DFT results

We ran HSE06+D3(BJ) on NbPt₂Se₆ (C2/m, no. 12) and found that its theoretical band gap is 0.00 eV.
We ran HSE06 on Au₂Pb₃ (P6₃/mmc, no. 194) (+0.5% biaxial strain parallel to (0001)) and found that its theoretical band gap is 0.00 eV.
We ran PBEsol on Cu₃Al₅ (C2/m, no. 12) (at p = 4 GPa) and found that its theoretical band gap is 0.00 eV.
We ran r²SCANh on Ba3Sc2Bi4 (C2/m) (+1.5% biaxial strain in the (100) plane) and found that its theoretical band gap is 1.01 eV.
We ran PBEsol on Nb4Co (Ibam) and found that its theoretical band gap is 0.00 eV.
We ran LDA (VWN) on ordered Zr₀.₂₅Ti₀.₇₅N (Pm3̄m, no. 221) and found that its theoretical band gap is 0.00 eV.
When Na3CrBr6 (P-31c) (on the lattice of Na3CrCl6) is calculated with r2SCAN, the theoretical band gap is 2.44 eV.
When B1 magnesium telluride (uniaxial [001] strain of +1%, laterally clamped) is calculated with HSE06, the theoretical band gap is 0.98 eV. In the lab, unstrained MgTe (phase not stated) shows a band gap of 3.5 eV (approximate).
We ran GAM on HfSi4C4Sn (Cm) and found that its theoretical band gap is 0.00 eV.
We ran mBJ on Li4Pb2S5O (Cm) (on the lattice of Li4Ge2S5O) and found that its theoretical band gap is 1.10 eV.
When C₆H₄ClNO (P2₁, no. 4) (-2% biaxial strain parallel to (100)) is calculated with HSE06+D3(BJ), the theoretical band gap is 2.03 eV.
When Cr₄Fe₃Ni (P4̄m2, no. 115) is calculated with PBEsol, the theoretical band gap is 0.00 eV.
When Nb (niobium metal) (uniaxial [001] strain of -3%, laterally clamped) is calculated with PBEsol, the theoretical band gap is 0.00 eV. Measurements on unstrained Nb (Im-3m) find a band gap of 0 eV (a metal, no gap).
We ran PBEsol on Y₄AuHg (P4/mmm, no. 123) (cell parameters taken from Y₄AuZn) and found that its theoretical band gap is 0.00 eV.
We ran GW (G0W0 from r²SCAN) on NaBaHgBi (F4̄3m, no. 216) (+1% biaxial strain parallel to (111)) and found that its theoretical band gap is 1.20 eV.
When YScAu₂Cd₂ (P4/mmm, no. 123) (under biaxial strain of +3% in the (110) plane, other dimensions fixed) is calculated with PBEsol, the theoretical band gap is 0.00 eV.
We ran PBEsol on BaAu2SiS3Se (P1) (P1 order with 40% unlike pairs) and found that its theoretical band gap is 0.64 eV.
We ran EV93 on ZnSnSi2O6 (R-3) and found that its theoretical band gap is 2.51 eV.
We ran HSE06 on Rb2KAg3Sb2 (R-3m) and found that its theoretical band gap is 1.83 eV.
We ran rMGGAC on SrPbF₆ (strontium hexafluoroplumbate) (R3̄, no. 148) and found that its theoretical band gap is 5.01 eV.
When Hf₆RhGa₂ (P6̄2m, no. 189) is calculated with r2SCAN, the theoretical band gap is 0.00 eV.
We ran DD-r²SCANH on KInSe₂ (I4̄2d, no. 122) and found that its theoretical band gap is 2.95 eV. In the lab, KInSe2 (C2/c) shows a band gap of 2.71 eV (film, UV/visible spectroscopy).
We ran r2SCAN on NaAgBaFeV₂O₈ (P3m1, no. 156) (+1% biaxial strain parallel to (0001)) (remark: doubtful: a missing or small moment may come from starting with too little spin, or none) and found that its theoretical band gap is 1.36 eV.
When Hg₅SSeTe₃ (R3m, no. 160) (under biaxial strain of +1.6% in the (0001) plane, other dimensions fixed) is calculated with HSE06, the theoretical band gap is 0.00 eV.
When PbLaPSe (R3m, no. 160) is calculated with LAK, the theoretical band gap is 1.48 eV.
We ran HSE06 on Sc₂In₃AlN₆ (P3m1, no. 156) and found that its theoretical band gap is 2.14 eV.
When Hf2Ti2C3 (C2/m) is calculated with PBEsol+DMFT, the theoretical band gap is 0.00 eV.
When Re₃Pt₁₂Cu (P4/mmm, no. 123) is calculated with PBEsol+SOC, the theoretical band gap is 0.00 eV.
We ran LAK on Cd2Si2PAs3 (P1) and found that its theoretical band gap is 1.69 eV.
When Rb₂CaBr₄ (I4/mmm, no. 139) is calculated with PBEsol, the theoretical band gap is 4.07 eV.
When Co₂Ag (I4/mcm, no. 140) (cell parameters taken from Co₂Cu) is calculated with HSE06, the theoretical band gap is 0.00 eV.
We ran HSE06 on Sc₂InGa₂N₅ (P1, no. 1) and found that its theoretical band gap is 3.22 eV.